Simulation summary

[DFT-LDA] TaVO5 in Cm, on the lattice of TaNbO5: theoretical electronic band gap = 1.60 eV
[HSE] sulvanite-type NbCu3Se4: theoretical electronic band gap = 2.27 eV [measured: band gap = 2.13 eV (optical)]
[WC] Rb3NbO8 in I-42m: theoretical electronic band gap = 2.81 eV
[GGA-PBE] MgZn2O3 in Cm, +1.5% biaxial strain in the (001) plane, other dimensions held: theoretical electronic band gap = 1.72 eV [measured: MgZn2O3 (alloy, P63mc): band gap = 3.99 eV (film, optical transmission)]